According to HSE06@PBE, a (11-20) slab of Ba2PCl (R-3m, no. 166) (4.6 Å thick) has an ionization potential of 3.44 eV.
According to PET-OMat-S (machine-learned potential), erlichmanite (osmium disulfide) has a volume of 15.1 Å³ per atom. Measurements on OsS2 (Pa-3) find a volume of 14.79 Å³/atom (diffraction).
According to SevenNet-0 (machine-learned potential), the (10-11) surface of CaMg2Sb2 (P-3m1) (10.6 Å film) has a surface energy of 0.54 J/m².
At the DFT (PBE) level, a (0 1 0) slab of palladium diselenide (Pa-3, no. 205) (9.4 Å thick) shows a density of states within about 0.2 eV of the Fermi level of 0.415 states/eV per atom.
At the DFT (PBE) level, a sheet of WTe2 shows a work function of 4.44 eV.
According to DFT-LDA, Lu2AlGaB8 (lutetium aluminum gallium boride) (Amm2, no. 38) (remark: doubtful) has a density of states within about 0.4 eV of the Fermi level of 0.124 states/eV per atom.
At the DFT (PBE) level, CoFe (P21/m) shows a net moment of 2.21 μB per atom. Experimentally, CoFe (Pm-3m) has a saturation moment per atom of 2.5 μB (0 K).
At the DFT (r2SCAN) level, a (1 1 0) slab of ScInN2 (scandium indium nitride) (P4/mmm, no. 123) (11.4 Å thick) shows an electron affinity of 3.44 eV.
At the LDA+SOC level, a two-dimensional (2D) nanosheet of niobium disulfide (R-3m, no. 166) (2-layer-thick film) shows a calculated band gap of 0.00 eV. Measurements on bulk NbS2 (2H, P63/mmc) find a band gap of 0 eV (a metal, no gap).
At the DFT (PBEsol) level, antifluorite sodium oxide shows a bulk modulus of 49 GPa. As measured, it has a bulk modulus of 55.6 GPa (synchrotron powder X-ray diffraction in a diamond anvil cell).
According to MACE-MPA-0 (machine-learned potential), VSiC2 (P3m1) has a lowest optical phonon at the zone centre (negative if imaginary) of 91.85 cm⁻¹.
According to WC, the neutral Vac(Li) defect in Li-Cd-Pd compound Li2CdPd (Fm-3m, no. 225) (32-atom supercell, elemental reference states) (remark: doubtful: it includes the strain energy of another functional's geometry) has a defect formation energy of 1.13 eV.
According to DFT (r2SCAN), HfTa2Si9C12 (P31m, no. 157) has a density of states within about 0.4 eV of the Fermi level of 0.184 states/eV per atom.
According to vdW-DF-cx, the neutral Vac(Sc) defect in YScInN3 (yttrium scandium indium nitride) (I4mm, no. 107) (supercell of 30 atoms) (remark: doubtful: the moment doesn't fit the electron count, so bands are partly filled on this k-mesh) has a net spin moment of the cell of 1.974 μB and a largest spin moment on one atom of 0.264 μB.
At the DFT-LDA level, the Bi(Te) defect (site 2 of 2) in Sn2SSeTe2 (P3m1, no. 156) (with 12.5% bismuth) shows a density of states within about 0.4 eV of the Fermi level of 0.428 states/eV per atom.
According to DFT (r2SCAN), ilmenite nickel titanate (R-3, no. 148) (remark: not the ground state; doubtful: it includes the strain energy of another functional's geometry) has an energy of formation of -2.47 eV per atom. Experiment gives it a formation enthalpy of -287.35 kcal/mol (298 K).
According to DFT (PBEsol), a (0001) slab of Co-Ga compound Co3Ga (P6_3/mmc, no. 194) (4.0 Å thick) has a density of states within about 0.2 eV of the Fermi level of 1.258 states/eV per atom, a spin polarisation near the Fermi level of -70.40 % and a largest spin moment on one atom of 1.561 μB.
According to DFT (PBE), the O(N) defect (site 3 of 4) in Mg2GeSiN4 (Pc, no. 7) (1/16 substitution) has a net spin moment of the cell of 0.999 μB and a largest spin moment on one atom of 0.283 μB.
At the DFT (r2SCAN) level, a (0001) slab of InGaO3 (indium gallium oxide) (R-3, no. 148) (14.3 Å thick) shows a surface energy of 1.34 J/m².
According to WC, the (11-20) surface of K2ClI (R-3m) (6.8 Å film) has a calculated smallest direct gap of 3.864 eV.
According to DFT (r2SCAN), a (1 1 0) slab of strontium diazenide (I4/mmm, no. 139) (13.6 Å thick) (remark: doubtful: it includes the strain energy of another functional's geometry) has a surface energy of 0.48 J/m².
At the WC level, CaPbTi2O6 (calcium lead titanium oxide) (Pmm2, no. 25) shows a volume of 12.6 Å³ per atom.
At the PET-MAD-S 1.6 (machine-learned potential) level, the neutral Si(Pd) defect in PtPdSi2 (platinum palladium silicide) (Pmc2_1, no. 26) ((001) biaxial strain ε = -2% (indexed on the ordered crystal's axes), 32 atoms per cell, elemental reference states) shows a defect formation energy of 2.70 eV.
According to PBE+D3, a (11-20) slab of SnPbGe2 (tin lead germanide) (P3m1, no. 156) (6.7 Å thick) has a density of states within about 0.2 eV of the Fermi level of 0.434 states/eV per atom.
At the PET-OMat-S+D3(BJ) (machine-learned potential) level, Li2TaNbO6 (R3) shows a volume of 10.6 Å³ per atom.
At the r²SCAN+rVV10 level, a (11-20) slab of PbCdSSe (R3m, no. 160) (4.2 Å thick) shows an electron affinity of 3.34 eV.
At the DFT (r2SCAN) level, the (001) surface of PtNi2 (Immm) (15.5 Å film) shows a density of states within about 0.2 eV of the Fermi level of 1.135 states/eV per atom, a spin polarisation near the Fermi level of -74.44 % and a largest spin moment on one atom of 1.066 μB.
According to PBE+D3, a (1 0 0) slab of SnCO4 (I-4, no. 82) (7.3 Å thick) has an ionization potential of 8.09 eV.
According to r²SCAN+rVV10, a two-dimensional (2D) nanosheet of PdNb2S6 (palladium niobium sulfide) (C2/m, no. 12) (2-layer-thick film) has a cleavage energy of 0.39 J/m².
At the DFT (r2SCAN) level, a two-dimensional (2D) nanosheet of rhombohedral molybdenum disulfide (1L) shows an ionization potential of 6.11 eV. Measurements on MoS2 (2H monolayer, P63/mmc) find an ionisation energy of 6.02 eV (monolayer, UPS).
According to DFT (PBEsol), Ti2HgSn (Pmmm) has a density of states within about 0.2 eV of the Fermi level of 0.780 states/eV per atom and a mean Fermi velocity of 3.146 10⁵ m/s.
At the DFT (PBEsol) level, the neutral Vac(N) defect (site 1 of 3) in Al4N3P (P3m1, no. 156) (supercell of 32 atoms) shows a density of states within about 0.4 eV of the Fermi level of 0.142 states/eV per atom.